First-principles data

| Formula | Symmetry | Case | Method | V/N [A^3/atom] | lab value |
|---|---|---|---|---|---|
| MoPF6 | R-3 | - | r2SCAN | 13.3 | - |
| ordered In0.5Al0.5Se | Cm | - | PET-OMAD-S (machine-learned potential) | 25.7 | - |
| Ba2PtCu | R3m | (0001) plane strained biaxially by -0.75% | PBEsol | 34.8 | - |
| ZnTe | P63/mmc | at a pressure of 6 GPa | vdW-DF-C09 | 25.8 | ZnTe (F-43m) at ambient pressure: volume 28.08 Å³/atom (diffraction) |